Computed values

| Formula | Space group | Case | experimental value | Theory | Remark | Result |
|---|---|---|---|---|---|---|
| tetragonal GeS2 | P42/nmc | - | GeS2 (amorphous): shear modulus 6.06 GPa (glass, listed for glass transition range), Young's modulus 20 GPa | vdW-DF-cx | - | G_VRH 20.89 GPa; E_Hill 53.36 GPa; E − E(I-42d) 10.52 meV per atom; Poisson's ratio (Voigt–Reuss–Hill average) 0.277 |
| tetragonal HfTa2C3 | I4/mmm | - | - | DFT (PBE) | - | density of states within about 0.2 eV of the Fermi energy 0.292 states/eV per atom; G_VRH 212.0 GPa; E_Hill 513.6 GPa; elastic stiffness coefficient c11 557.8 GPa; elastic stiffness coefficient c12 205.6 GPa; elastic stiffness coefficient c13 120.9 GPa |
| trigonal GaB5N5P | P3m1 | ε_biax = +2.4% in the (0001) plane | - | MS2 | - | calculated minimum direct band gap 1.177 eV |
| SrPbSnTiO6 | I-4 | +1.5% biaxial strain in the (100) plane | - | DFT (LDA) | - | harmonic average of the effective mass of holes over crystal directions 1.149 m_0; strain-induced change in total energy 5.193 meV per atom; mean in-plane normal stress in the tension-positive convention 4.592 GPa |
| GeSSe | - | free-standing 2D crystal, in-plane uniaxial ε = +2.4%, ⊥ shortest lattice translation | - | DFT (r2SCAN) | - | strain-induced change in total energy 4.514 meV per atom; σ_2D (uniaxial, tensile positive) 1.865 N/m |
| tetragonal InLaNb2O7 | I-4m2 | - | - | DFT (PBEsol) | - | atomic volume 16 Å3/atom |
| MgB2ZrO6 | R-3 | - | - | DFT (PBE) | - | atomic volume 10 Å3/atom |
| α-BeI2 | Ibam | - | - | hybrid DFT (HSE06) | - | calculated bandgap 4.8 eV |
| MoCuCo2 | P4/mmm | - | - | SevenNet-0 (machine-learned potential) | doubtful: it relaxed to a cell whose proportions differ from the given one's by over 8%; without LO-TO splitting | highest optical phonon frequency at Γ 256 cm⁻¹ |
| stannite-type Ag2ZnGeS4 | - | - | - | DFT (PBE) | - | average electron effective mass 0.12 m_0 |
| triclinic Li2Sc2SiGe3O12 | P1 | - | - | rigid-ion Morse (force field) | - | K_0 96 GPa |
| wurtzite InSb | - | shear strain of +0.75% between the [0001] and [11-20] directions | - | DFT (PBEsol) | - | average nearest-neighbor distance 2.820 Å; minimum first-shell coordination distance d_min of Sb 2.820 Å; maximum first-shell bond length around antimony 2.830 Å |
| orthorhombic NaLiTe | Pnma | - | - | DFT (LDA) | - | harmonic average of the effective mass of holes over crystal directions 0.442 m_0 |
| cubic perovskite CaTiO3 | - | - | CaTiO3 (Pnma): volume 11.18 Å³/atom (298 K, diffraction) | DFT (PBEsol) | - | atomic volume 11 Å3/atom |
| orthorhombic ordered W0.25Mo0.75 | Cmmm | - | - | DFT (PBEsol) | without LO-TO splitting | highest optical phonon frequency at Γ 263 cm⁻¹ |
| As2Se3 | - | free-standing 2D crystal | - | RPBE | - | E_vac − E_VBM 5.1 eV |